Crystal, Space group, System, Theory, Volume [Å³/atom], experiment
MnTiF6, R-3, -, PET-OMat-S (machine-learned potential), 15.7, -
Y2ScGaN4, "Pmmm, #47", -, vdW-DF3-opt2, 12.8, -
GaAl2NP2, "Imm2, #44", at 6 GPa, PET-OMAD-S+D3(BJ) (machine-learned potential), 15.5, -
Li3InAg2At6, P31m, -, DFT-HSE06, 41.2, -
B19 TiNi, Pmma, -, HISS, 13.2, TiNi (P21/m): volume 13.68 Å³/atom (diffraction)
Cs2KPdCl5F, "Cm, #8", -, SevenNet-l3i5 (machine-learned potential), 30.3, -
CaLaPdCu, "F-43m, #216", -, DFT-r2SCAN, 23.2, -
YAgAs, "P63/mmc, #194", -, DFT-PBEsol, 20.4, -
TaRuRhGa, F-43m, -, PET-OMat-S (machine-learned potential), 15.1, -
CsMgSbBr6, "P312, #149", at 3 GPa, r²SCAN+D3(BJ), 32.6, -
hcp ruthenium, -, -, DFT-r2SCAN, 13.5, volume 13.55 Å³/atom (diffraction)
MgHgSi2Sb4, "I-4, #82", -, DFT-PBEsol, 29.8, -
AgZr3, "I4/mmm, #139", -, DFT-r2SCAN, 21.3, AgZr3 (P4/mmm): volume 20.78 Å³/atom (diffraction)
stannite copper zinc germanium sulfide, -, -, BEEF-vdW, 19.5, -
TaZrMoP3, "R3, #146", -, r²SCAN+SOC, 16.2, -
Co2RuSi2, "Fmmm, #69", -, DFT-r2SCAN, 12.1, -
CaScCu2Pb2, P-3m1, -, DFT (LDA), 20.6, -
Ta3In, "Pm-3n, #223", -, LAK, 19.5, -
HfSn2, "I4/mcm, #140", -, DFT-r2SCAN, 25.9, -
CaIn2Te4, "I4/m, #87", -, DFT (LDA), 33.4, -
HfPdAgAl, "F-43m, #216", -, PET-OMAD-S (machine-learned potential), 16.6, -
LaSc2Ga3, P4/mmm, -, DFT-PBEsol, 20.4, -
InAl5AsSb5, "P3m1, #156", -, DFT-HSE06, 29.2, -
CdIr2Sn2, P-3m1, -, DFT-r2SCAN, 19.4, -